Simulation summary

HCN* → CN* + H* on the Al-terminated RuAl(100) surface was studied in harmonic transition-state theory on optB88-vdW//rev-vdW-DF2 (remark: the same calculation in rev-vdW-DF2 missed its lab check on barriers; the saddle has no imaginary mode on a rigid slab), where its log10 of the forward rate constant in s⁻¹ (200 °C) equals 4.6, its log10 of the forward rate constant in s⁻¹ (300 °C) equals 6.2, its log10 of the forward rate constant in s⁻¹ (400 °C) equals 7.4, its log10 of the backward rate constant in s⁻¹ (300 °C, per site at unit coverages) equals 3.0 and its log10 of the reaction probability per collision from the gas (300 °C) equals 0.0.
neutral aqueous hydrolysis of InCl2(H2O)–NH2 (a cluster mimicking InN) at the In–N bond (hydrolytic cleavage in neat water with 3 additional explicit waters) was studied in B3LYP-D4/C-PCM (remark: this method missed its lab check; the metal has fewer neighbors than in many solids, so may react far more easily than its film; the metal may hold too few waters; ωB97M-V's barriers on metals are below measured ones), where its Gibbs energy rise at 25 °C (between the two points that set ωB97M-V's barrier) equals 53.1 kJ/mol.
Within r2SCAN+rVV10, the reaction SiH3CH3(g) → SiH2CH3* + H* (dissociative adsorption) at two neighbouring atoms of a step's edge (bare Si and bare Si) on H-covered Si(001)-(2×1) with unrebonded SB step edges, apart from the reacting sites (A = 4.73 nm² per surface cell) (remark: this method missed its lab check on barriers; a spin crossing wasn't calculated) is found to have an activation barrier (from the adsorbed state) of 0.15 eV, a transition-state energy (relative to the separated reactants) of -0.12 eV, a reverse barrier of 2.25 eV and an overall barrier (largest rise from any state to a later one) of 0.15 eV.
Within ωB97M-V/SMD//B3LYP-D4, the first intermediate in the aqueous cleavage of the Si-N bond of Si(NH2)(OH)2-N(SiH3)2 (a cluster model of silicon nitride) by OH⁻ (3 further explicit waters, etchant at 1 mol/L, associative path; at this point: adduct) is found to have a Si-N Wiberg bond order (bond to the leaving group) of 0.66, an intrinsic atomic orbital charge on the central Si of 1.78 e and an intrinsic atomic orbital charge on the leaving N of -1.32 e.
Within B2GP-PLYP-D3(BJ)//ωB97X-D3(BJ), the gas-phase dissociative ionization e⁻ + GeCl3(SMe) → GeCl2(SMe)⁺ + Cl + 2 e⁻ (remark: not checked against measurements) is found to have a thermochemical threshold energy at 0 K of 11.36 eV.
Within PBE0-D4//rev-vdW-DF2, the sublimation Ir2(C3H3N2)2(CO)4(s) → Ir2(C3H3N2)2(CO)4(g) (C3H3N2 has SMILES c1cn[n-]c1) (molecular crystal, space group Pnma, 4 formula units per primitive cell, hypothetical packing copied from the Rh analogue) (remark: the same calculation in rev-vdW-DF2 missed its lab check on differences between like compounds) is found to have a static sublimation energy (no vibrations) of 118.2 kJ/mol, a sublimation enthalpy at 298 K (estimated as the static energy minus 2RT) of 113.3 kJ/mol and a D4 dispersion part of the static sublimation energy of 132.5 kJ/mol.
Within DFT (LDA), a 5-layer stack of MoS2 in AbA CaC BcB AbA BaB stacking (sites lettered from the bottom, anions in capitals) (remark: not checked against measurements) is found to have a valence band maximum relative to the vacuum above of -5.287 eV and a conduction band minimum relative to the vacuum above of -4.558 eV.
Within HSEsol, F on O's site in monoclinic HfO2 (P21/c) (in its lowest form at each charge) (remark: not checked against measurements) is found to have a relaxation volume (charge -1, Fermi level at the valence band top) of 6.3 Å³, a relaxation volume (charge -1, Fermi level at the conduction band bottom) of 4.5 Å³, a slope of the formation energy with tensile biaxial strain in the (001) plane (charge -1, Fermi level at the valence band top) of -84 meV/% and a slope of the formation energy with tensile strain under uniaxial stress along [100] (charge -1, Fermi level at the valence band top) of -102 meV/%.
Within DFT-r2SCAN, vanadium substituting for Zr in rock-salt ZrN (Fm-3m) (remark: not checked against measurements) is found to have a relaxation volume of -4.0 Å³, a local moment on the solute of 2.0 μB, a change in the total moment from the defect of 1.9 μB, a slope of the formation energy with tensile biaxial strain in the (001) plane of 104 meV/% and a slope of the formation energy with tensile strain under uniaxial stress along [100] of 43 meV/%.
thermal Rh ALD on Rh(111) with [Rh(hfac)(CO)2] as precursor and NH3 as co-reactant (doses: 10 Pa for 2 s then 100 Pa for 10 s, with 5 s purges, hfac: hexafluoroacetylacetonate) was studied in a mean-field microkinetic model on rev-vdW-DF2 (worse than guessing on published processes) (remark: this model missed its lab check; the model has no sink for the precursor's carbon, so any that stays limits growth; self-limited growth), where its net Rh growth per cycle (400 °C) equals 3.1 atoms/nm².
the protolytic equilibrium [Sb(C2H4NO2)(OH)2(H2O)] ⇌ [Sb(C2H4NO2)(OH)3]⁻ + H⁺ in aqueous medium (ligand, in any protonation state: glycinate) was studied in r2SCAN-D4/SMD//B3LYP-D4 with no outer waters and a literature proton hydration energy (remark: the same calculation in ωB97M-V/SMD missed its lab check; the method's mean absolute error on like measurements is 4.0 log units), where its pKa at 25 °C equals 8.9.
A Zn atom (bonded to 4 O; to 5 O without the defect; 2.51 Å from the defect) at an O vacancy holding one H (charge +1; as H on metal; the missing O was bonded to 1 In, 2 Ga and 1 Zn; nearest metals Ga at 1.9 Å, Ga at 2.2 Å, In at 2.3 Å, Zn at 2.5 Å and Ga at 3.0 Å) in low-density amorphous InGaZnO4 (4.75 g/cm³) was studied in HSE06 on r2SCAN geometries (remark: such values missed their lab check; a learned potential made the glass), where its quadrupole coupling C_Q of ⁶⁷Zn equals -23.1 MHz.
Within DFT-HSE06, I on Se's site in free-standing monolayer 2H-MoSe2 (remark: such sites, shapes and spins missed their lab check) is found to have a net spin moment (charge -1) of 2 μB, a distance from the I atom to its nearest neighbour, Mo (charge -1) of 2.94 Å and a Bader charge of the I atom (charge -1) of -0.35 e.
Within DFT-HSE06, beta1-Cu3Al (Fm-3m) (r2SCAN lattice parameters and atomic positions) (remark: the lattice has imaginary phonons at 295 K in one or more functionals) is found to have a ballistic conductance per area (across the (001) plane) of 1.04 ×10¹⁵ S/m², a ballistic conductance per area (across the (110) plane) of 1.03 ×10¹⁵ S/m² and a ballistic conductance per area (across the (111) plane) of 1.10 ×10¹⁵ S/m².
Within HSE06 on r2SCAN+rVV10 geometries, Sn-doped rutile TiO2 (5 Sn replacing Ti in 8 formula units) (one quasi-random cell, stress-free, space group Imm2) (remark: not checked against measurements) is found to have a calculated band gap of 3.7 eV.
Within rev-vdW-DF2, Al(C2H5)2Cl(ads) → Al(C2H5)2(ads) + Cl(ads) on RhAl(110) with mixed Al/Rh termination (remark: this method missed its lab check) is found to have an activation barrier from the adsorbed reactant of 0.24 eV and an energy of the transition state relative to the gas-phase reactant of -1.56 eV.
SO2 on θ = 0.25 ML O (fcc hollows, 2×2) on Ir(111) (non-dissociative adsorption, θ = 0.98 nm⁻²) was studied in r2SCAN+rVV10 (remark: a bond of the surface opens), where its net Bader charge on the adsorbate equals 0.24 e and its work function change on adsorption equals 0.13 eV.
Within r2SCAN with HSE06 band edges, a Cr_i center in C (Fd-3m) (at the chemical-potential limit giving the lowest formation energy, Δμ(Cr) = -0.08 eV (elemental reference)) (remark: a lower state may be missing; an unsure finite-size correction; not checked against measurements) is found to have a formation energy with Fermi level at valence band top (charge +2) of 13.56 eV.
As measured, the (100) surface of Cu (Fm-3m) has a work function of 4.65 eV (fcc, (100) face, UPS). Within r2SCAN+rVV10 on rescaled PBEsol geometries, the (100) facet of Cu (Fm-3m) (no reconstruction) (remark: not checked against measurements) is found to have a work function of 4.6 eV.
an isolated pair of neutral Ar and Os atoms (lowest electronic state found) was studied in scalar-relativistic r2SCAN, where its energy of the next electron configuration found above the lowest (0.9 Å apart) equals 0.28 eV, its energy of the next electron configuration found above the lowest (1 Å apart) equals 0.66 eV, its energy of the next electron configuration found above the lowest (1.4 Å apart) equals 0.67 eV, its energy of the next electron configuration found above the lowest (1.5 Å apart) equals 0.17 eV, its energy of the next electron configuration found above the lowest (1.6 Å apart) equals 0.01 eV and its energy of the next electron configuration found above the lowest (2 Å apart) equals 0.14 eV.
Within DFT-r2SCAN, single hydrogen atom at an oxygen vacancy site in amorphous In-Ga-Zn oxide, cation ratio In:Ga:Zn = 2:1:2 (charge +1, with H bonded to Ga at 1.68 Å, Zn at 1.94 Å, In at 2.36 Å, and 2.75 Å from the nearest O) (remark: a learned potential made the glass; this method's wavenumbers just missed their lab check) is found to have a highest harmonic wavenumber of H of 1378 cm-1 and a Bader charge of H of -0.46 e.
the aqueous conversion of [In(SO4)(H2O)5]⁺ (octahedral, singlet, ligand bound by 1 sulfuryl O) to [In(SO4)(H2O)6]⁺ (pentagonal bipyramidal, singlet, ligand bound by 1 sulfuryl O) (balanced by liquid water; ligand, in any protonation state: sulfate) was studied in ωB97M-V/SMD//B3LYP-D4 with 12 explicit outer waters and a learned potential's vibrations (remark: not checked against measurements; unsure by about 10 kJ/mol), where its standard Gibbs energy change at 25 °C equals 40.0 kJ/mol.
Within scalar-relativistic r2SCAN, a free pair of neutral zirconium and lanthanum atoms (lowest electronic state found, unrestricted calculation) is found to have a net number of unpaired spins (1.4 Å apart) of 3, a net number of unpaired spins (1.5 Å apart) of 3, a net number of unpaired spins (1.6 Å apart) of 3, a net number of unpaired spins (1.8 Å apart) of 1 and a net number of unpaired spins (2 Å apart) of 1.
4H-SiC (P63mc) with Bi on 1.56% of the Si sites (7.6×10²⁰ cm⁻³) (periodic array of neutral dopants, site beside 4 C (quasi-cubic), at the undoped r2SCAN lattice, site symmetry 3m, no spin-orbit coupling) was studied in DFT-r2SCAN (remark: not checked against measurements; another form is close in energy, and other methods may prefer it; its carriers are neither clearly free nor bound), where its mean energy of the Bi s level in the conduction band (above the valence band edge) equals 2.63 eV, its bottom of the Bi s level in the conduction band (above the valence band edge) equals 2.22 eV, its top of the Bi s level in the conduction band (above the valence band edge) equals 2.85 eV, its filling of the Bi s level in the conduction band equals 47 % and its share on Bi of the Bi s level in the conduction band equals 29 %.